Calculated properties

PET-OMAD-S (machine-learned potential) run on NbW in Cmmm (remark: without LO-TO splitting) finished: highest optical phonon frequency at Γ = 221 cm⁻¹
DFT-r2SCAN run on double perovskite barium zinc tungstate, +3.6% (110) biaxial strain (remark: without LO-TO splitting) finished: highest optical phonon frequency at Γ = 779 cm⁻¹ [lab value: unstrained Ba2ZnWO6 (Fm-3m): highest zone-centre phonon 822 cm⁻¹ (powder, Raman)]
PET-OMAD-S+D3(BJ) (machine-learned potential) run on ZrSSe in P2_1/m, monoclinic (remark: without LO-TO splitting) finished: highest optical phonon frequency at Γ = 325 cm⁻¹
DFT-r2SCAN run on AsGa3N4 in R3m, rhombohedral (remark: without LO-TO splitting) finished: highest optical phonon frequency at Γ = 615 cm⁻¹